Computed values

Compound	Space group	Case	Theory	Remark	Result	experimental value
K2GaBO4	#216	at 2.5 GPa	r2SCAN	-	volume 13.2 Å³ per atom	-
ordered WSe1.25Te0.75	#156	-1% strain applied along the [1-100] axis	LDA	doubtful	mean electron effective mass 0.43 electron masses	-
BaGe6N8	Imm2	-	PET-MAD-S 1.6 (machine-learned potential)	-	volume 13.8 Å³ per atom	-
silicon dioxide	#33	-	non-SCC DFTB (tight binding)	-	volume 13.9 Å³ per atom	SiO2 (P3121): volume = 12.56 Å³/atom (diffraction)
tantalum molybdenum sulfide (TaMo3S8)	#44	-	r2SCAN+rVV10	-	density of states within about 0.4 eV of the Fermi level 0.216 states/eV per atom	-
ordered Si1.5Ge0.5C	#44	-3% equibiaxial strain in (001)	r2SCAN	doubtful	energy relative to the unstrained cell 22.30 meV/atom	-
intermetallic AgAuCuSn	#156	-	PBE	-	density of states within about 0.2 eV of the Fermi level 0.342 states/eV per atom	-
NbW	R-3m	at 12 GPa	PBE	-	density 13.80 g/cm³; mean distance to the nearest neighbour 2.774 Å; shortest distance from W to another atom 2.774 Å	-
GaAl2BN4	#187	at 1 GPa	PBE+D3(BJ)	-	lattice constant a 3.044 Å; lattice constant c 11.62 Å; density 3.394 g/cm³; mean distance to the nearest neighbour 1.757 Å; shortest distance from Al to its first shell of neighbours 1.757 Å; longest distance from Al to its first shell of neighbours 1.757 Å	-
thallous selenide	-	isolated sheet	HSE06@PBE	-	ionization potential 4.60 eV	-
Cd3SeTe2	#156	-	SCAN	-	calculated band gap 0.55 eV	-
As2OTe2	#129	at 6 GPa	LDA (VWN)	doubtful	density of states within about 0.2 eV of the Fermi level 0.139 states/eV per atom	-
ordered Hf0.25Zr0.75O2	#121	at 12 GPa	r2SCAN	-	mean electron effective mass 0.82 electron masses	-
Rb4Sb3Br3	#8	-	PET-OMAD-S (machine-learned potential)	-	formation energy -0.96 eV per atom	-
GeSi2N4	P21/m	-3% biaxial strain in the (001) plane, other dimensions held	PBEsol	-	mean in-plane stress, positive in tension -17.74 GPa	-
intermetallic LiAg6Cd	#123	-	PBEsol	doubtful	mean distance to the nearest neighbour 2.834 Å; lattice constant c 8.086 Å; mean distance from the Ag site to its 12 nearest neighbours 2.866 Å	-
HfSi3O8	#12	strained +2.25% in shear between [010] and [100]	revTPSS	-	calculated band gap 3.57 eV	-
ordered Ga0.8Al0.2As	#82	-1.6% equibiaxial strain in (001)	PET-OMat-S (machine-learned potential)	-	volume 23.3 Å³ per atom	-
ordered W0.5Mo0.5	#65	-	PBEsol	-	density of states within about 0.2 eV of the Fermi level 0.541 states/eV per atom	-
Be2SbI	#156	-	PET-OMat-S+D3(BJ) (machine-learned potential)	-	formation energy 0.10 eV per atom	-
ordered GeS0.5Se0.5	#31	-1.5% strain applied along the [100] axis	rev-vdW-DF2	-	energy relative to the unstrained cell 0.613 meV/atom; uniaxial stress, positive in tension -0.718 GPa	-
intermetallic FeCo3PtNi3	#99	+1% strain applied along the [001] axis	EAM (force field)	-	volume 11.4 Å³ per atom	-
BiTaO4	Cmmm	-	HSE03	-	calculated smallest direct gap 2.613 eV	BiTaO4 (P-1): band gap = 2.77 eV (powder, UV-visible diffuse reflectance)
ordered CdSe0.5Te0.5	#115	+3% equibiaxial strain in (001)	HSE06@PBE	-	calculated band gap 1.13 eV	-